HSE06@PBE gives InGaSeTe [R3m] (-3% biaxial strain in the (0001) plane) a calculated minimum direct energy gap of 1.500 eV.
PBEsol gives tetragonal VSi5C6 [P-4m2, tetragonal] (+1.5% strain applied along the [001] axis) a mean density of states in a window of roughly ±0.4 eV centred on E_F of 0.211 states/eV per atom, a strain energy E_s of 1.914 meV/atom and a stress along the uniaxial loading direction (positive for tension) of 4.216 GPa.
r2SCAN+D3(BJ) predicts that β-P4S5 (pressure: 1 GPa) has a unit-cell parameter a of 6.252 Å, a lattice parameter b of 10.60 Å, a cell parameter along the c axis of 6.486 Å, a density ρ of 2.440 g cm⁻³, a ⟨d_NN⟩ of 2.103 Å and a shortest center-to-vertex distance in the P coordination polyhedron of 2.096 Å. When P4S5 (β, P21/m) at ambient pressure is measured, the density is 2.26 g/cm³ (single crystal, X-ray density, X-ray diffraction).
SevenNet-l3i5 (machine-learned potential) predicts that AuAgZn2 [Fm-3m] (+1.6% biaxial strain in the (001) plane) has a strain energy E_s of -0.385 meV/atom and a mean in-plane stress (negative in compression) of -0.225 GPa.
r2SCAN predicts that Li2CO3 [P63/mcm] has a heat of formation of -2.03 eV atom⁻¹. In the lab, Li2CO3 (C2/c) shows a formation enthalpy of -1215.9 kJ/mol (298 K).
rev-vdW-DF2 gives VSn2S5Se [P3m1] (-2.4% uniaxial strain along [1-100]) an average transverse strain of 0.696 %.
r2SCAN gives ThO2 [Fm-3m] (+3.6% shear strain between [001] and [110]) a strain energy E_s of 4.490 meV/atom and a shear stress of 2.729 GPa.
PBE predicts that In2PAs [Pmn21] (+1% uniaxial strain along [100]) has a maximum first-shell In–neighbour separation r_max of 2.669 Å and an average transverse strain of -0.297 %.
PET-MAD-S 1.6 (machine-learned potential) gives GeSi7 [P-4m2] (-3% biaxial strain in the (001) plane, other dimensions held) (remark: without LO-TO splitting) a top zone-centre optical mode of 540 cm⁻¹.
PBEsol gives tetragonal CaCr2PAs [I4mm, tetragonal] a net spin moment of 0.50 μB/atom.
PBEsol predicts that orthorhombic GeTi2O6 [C222, orthorhombic] has a calculated minimum direct energy gap of 3.523 eV.
WC gives rhombohedral CoNi2Cu [R3m, rhombohedral] a mean density of states in a window of roughly ±0.2 eV centred on E_F of 1.014 states/eV per atom, a mean Fermi velocity ⟨v_F⟩ of 3.024 10⁵ m/s, an electron spin polarization in an energy window around E_F of -64.63 % and a largest local magnetic moment (spin contribution) of 1.601 Bohr magnetons.
MACE-MPA-0 (machine-learned potential) gives monoclinic Ge2BiSb3Te8 [Cm, monoclinic] (pressure: 2 GPa) a V/N of 29.5 Å^3/atom.
WC predicts that calcite-type AlBO3 has a V/N of 8.0 Å^3/atom. In the lab, it shows a volume of 7.91 Å³/atom (diffraction).
PBE gives orthorhombic NbW2Mo2 [Fmm2, orthorhombic] (ε_biax = +1.5% in the (001) plane, all other strains zero) a calculated band gap of 0.00 eV.
PBE+D3(BJ) gives cubic Sr3AsBi [Pm-3m, cubic] a V/N of 39.7 Å^3/atom.
r2SCAN0 predicts that orthorhombic MgCrO4 [Cmcm, orthorhombic] has a calculated band gap of 4.66 eV.
PBE gives tetragonal ZrSnTe [P4/nmm, tetragonal] a V/N of 24.7 Å^3/atom.
PET-OMat-S (machine-learned potential) predicts that monoclinic ordered FeGa1.5Al1.5 [P2/m, monoclinic] (+1.5% (001) biaxial strain) has a V/N of 16.2 Å^3/atom.
PBE gives rock-salt HoAs (ε_biax = +3% in the (110) plane, all other strains zero) (remark: not the ground state) a mean Fermi velocity ⟨v_F⟩ of 0.307 10⁵ m/s and a largest local magnetic moment (spin contribution) of 3.715 Bohr magnetons.
PBEsol gives chalcopyrite CuGaTe2 a V/N of 26.8 Å^3/atom.
PBE predicts that tetragonal RuNiGe2 [P4/mmm, tetragonal] (under +5.4% shear between [110] and [001]) has a calculated band gap of 0.00 eV.
PET-OMat-S (machine-learned potential) gives tetragonal TiTa2Co9 [P4/mmm, tetragonal] a V/N of 11.8 Å^3/atom.
SevenNet-l3i5 (machine-learned potential) predicts that Mo has an isotropic shear modulus μ (Hill approximation) of 32.81 GPa, a Hill-averaged Young's modulus of 94.63 GPa, an elastic modulus C11 of 376.1 GPa, an elastic modulus C12 of 219.3 GPa and an elastic modulus C44 of 16.63 GPa. When it is measured, the shear modulus is 123 GPa (treated as isotropic solid), the Young's modulus is 324 GPa (bcc), the C11 is 450 GPa (bcc), the C12 is 173 GPa (bcc) and the C44 is 109 GPa (single crystal, 293 K).
PBEsol predicts that GaAl3N4 [P-4m2] has a m_e* of 0.37 m₀.
PBEsol gives tetragonal Ba2RuTaO6 [P4/mmm, tetragonal] (ε_biax = +3.6% in the (001) plane, all other strains zero) a ⟨d_NN⟩ of 2.193 Å, a shortest center-to-vertex distance in the O coordination polyhedron of 1.954 Å and a maximum first-shell O–neighbour separation r_max of 2.100 Å.
PBEsol predicts that BaSrTi2O6 [Fm-3m] (+1.2% biaxial strain in the (001) plane) has a density ρ of 5.574 g cm⁻³, a ⟨d_NN⟩ of 2.137 Å, a shortest center-to-vertex distance in the Ba coordination polyhedron of 2.791 Å, a maximum first-shell Ba–neighbour separation r_max of 2.818 Å and a strain perpendicular to the (001) plane of -0.761 %.
PBEsol gives triclinic SrFe2P4O14 [P-1, triclinic] (antiferromagnetic order between adjacent (001) planes) a calculated minimum direct energy gap of 0.679 eV.
PBE gives tetragonal HfNi2Si2 [I4/mmm, tetragonal] (-1.6% (001) biaxial strain) a mean density of states in a window of roughly ±0.2 eV centred on E_F of 0.569 states/eV per atom, a strain energy E_s of 5.129 meV/atom and a mean in-plane stress (negative in compression) of -3.736 GPa.
LDA (VWN) predicts that hexagonal CdLaPd [P-62m, hexagonal] has a mean density of states in a window of roughly ±0.2 eV centred on E_F of 0.678 states/eV per atom.
LDA gives rhombohedral ordered Ba0.5Ca0.5F2 [R-3m, rhombohedral] (+1.5% (11-20) biaxial strain) a calculated band gap of 6.18 eV.
PBEsol predicts that rock-salt ZnO [Fm-3m] (+0.8% biaxial strain in the (001) plane) has a m_e* of 0.18 m₀. In experiments on unstrained ZnO (phase not stated), the electron mass is 0.24 m_e (single crystal, bare mass, magnetic field perpendicular to c, cyclotron resonance).